Calculated properties

Compound  Space group  Theory  Remark  Result  measured
Ba4Hf3O10  #139  G0W0 with the Bethe-Salpeter equation (from r2SCAN)  estimated for the indirect exciton, with the direct one at 5.44 eV  theoretical G0W0+BSE optical gap 5.32 eV  -
Li4Ca(BO3)2  #58  G0W0 with the Bethe-Salpeter equation (from r2SCAN)  -  theoretical G0W0+BSE optical gap 7.05 eV; G0W0-BSE energy of the first direct exciton 7.05 eV; theoretical exciton binding energy included in the optical gap 1.16 eV  -
Sr2TeF2  #139  G0W0 with the Bethe-Salpeter equation (from r2SCAN)  estimated for the indirect exciton, with the direct one at 4.15 eV  theoretical G0W0+BSE optical gap 3.76 eV  -
LiSnSe2  #8  G0W0 with the Wannier-Mott model (from r2SCAN)  estimated for the indirect exciton, with the direct one at 2.50 eV, and with the binding by the Wannier-Mott model  theoretical G0W0+BSE optical gap 2.36 eV  -
γ-Ca2GeO4  -  G0W0 with the Bethe-Salpeter equation (from r2SCAN)  estimated for the indirect exciton, with the direct one at 5.92 eV  theoretical G0W0+BSE optical gap 5.77 eV  -
C7H4OClF  #14  G0W0 with the Bethe-Salpeter equation (from r2SCAN)  -  theoretical G0W0+BSE optical gap 3.73 eV; G0W0-BSE energy of the first direct exciton 3.77 eV; theoretical exciton binding energy included in the optical gap 2.21 eV; lowest singlet exciton binding energy based on G0W0 quasiparticle energies 2.21 eV  -
Mg2HgZnSe4  I-42m  G0W0 with the Wannier-Mott model (from r2SCAN)  with the binding by the Wannier-Mott model  theoretical G0W0+BSE optical gap 2.51 eV; G0W0-BSE energy of the first direct exciton 2.51 eV  -
BaB4S7  #31  G0W0 with the Wannier-Mott model (from r2SCAN)  with the binding by the Wannier-Mott model  theoretical G0W0+BSE optical gap 4.13 eV; G0W0-BSE energy of the first direct exciton 4.13 eV  -
C14H9N2Cl  #4  G0W0 with the Bethe-Salpeter equation (from r2SCAN)  estimated for the indirect exciton, with the direct one at 2.83 eV  theoretical G0W0+BSE optical gap 2.74 eV  -
Al4B6O15  R3  G0W0 with the Bethe-Salpeter equation (from r2SCAN)  estimated for the indirect exciton, with the direct one at 8.09 eV  theoretical G0W0+BSE optical gap 7.86 eV  -
CdZn3S4  P-43m  G0W0 with the Wannier-Mott model (from r2SCAN)  with the binding by the Wannier-Mott model  theoretical G0W0+BSE optical gap 3.10 eV; G0W0-BSE energy of the first direct exciton 3.10 eV  Cd0.25Zn0.75S (alloy, P63mc): band gap 3.2 eV (film, optical absorption)
NaTlS3  #36  G0W0 with the Wannier-Mott model (from r2SCAN)  with the binding by the Wannier-Mott model  theoretical G0W0+BSE optical gap 1.63 eV; G0W0-BSE energy of the first direct exciton 1.65 eV  -
LiGeSbTe3  #156  G0W0 with the Wannier-Mott model (from r2SCAN)  estimated for the indirect exciton, with the direct one at 1.17 eV, and with the binding by the Wannier-Mott model  theoretical G0W0+BSE optical gap 1.10 eV  -
In2O(PO4)  #2  G0W0 with the Bethe-Salpeter equation (from r2SCAN)  estimated for the indirect exciton, with the direct one at 3.73 eV  theoretical G0W0+BSE optical gap 3.53 eV  -
Zn3WN4  Pmn21  G0W0 with the Bethe-Salpeter equation (from r2SCAN)  estimated for the indirect exciton, with the direct one at 3.75 eV  theoretical G0W0+BSE optical gap 3.50 eV  band gap 4.0 eV (powder, diffuse reflectance)
K2Sn2S5  C2/c  G0W0 with the Bethe-Salpeter equation (from r2SCAN)  estimated for the indirect exciton, with the direct one at 2.60 eV  theoretical G0W0+BSE optical gap 2.38 eV  band gap 2.36 eV (monoclinic)
MgBeTe2  #122  G0W0 with the Wannier-Mott model (from r2SCAN)  with the binding by the Wannier-Mott model  theoretical G0W0+BSE optical gap 3.51 eV; G0W0-BSE energy of the first direct exciton 3.51 eV  -
LaMoN3  #161  G0W0 with the Wannier-Mott model (from r2SCAN)  estimated for the indirect exciton, with the direct one at 2.22 eV, and with the binding by the Wannier-Mott model  theoretical G0W0+BSE optical gap 1.85 eV  -
Li3TaO4  #13  G0W0 with the Bethe-Salpeter equation (from r2SCAN)  -  theoretical G0W0+BSE optical gap 5.93 eV; G0W0-BSE energy of the first direct exciton 5.98 eV; theoretical exciton binding energy included in the optical gap 1.38 eV  Li3TaO4 (alloy, Fm-3m): band gap 4.65 eV
Y2MoO6  P212121  G0W0 with the Bethe-Salpeter equation (from r2SCAN)  -  theoretical G0W0+BSE optical gap 3.32 eV; G0W0-BSE energy of the first direct exciton 3.34 eV; theoretical exciton binding energy included in the optical gap 1.04 eV  -
Y2P4O13  #20  G0W0 with the Bethe-Salpeter equation (from r2SCAN)  -  theoretical G0W0+BSE optical gap 8.15 eV; G0W0-BSE energy of the first direct exciton 8.15 eV; theoretical exciton binding energy included in the optical gap 0.91 eV  -
MgAl2GeN4  #31  G0W0 with the Wannier-Mott model (from r2SCAN)  with the binding by the Wannier-Mott model  theoretical G0W0+BSE optical gap 5.37 eV; G0W0-BSE energy of the first direct exciton 5.37 eV  -
Ag2MgScF7  #44  G0W0 with the Bethe-Salpeter equation (from r2SCAN)  -  theoretical G0W0+BSE optical gap 3.78 eV; G0W0-BSE energy of the first direct exciton 3.88 eV; theoretical exciton binding energy included in the optical gap 1.87 eV  -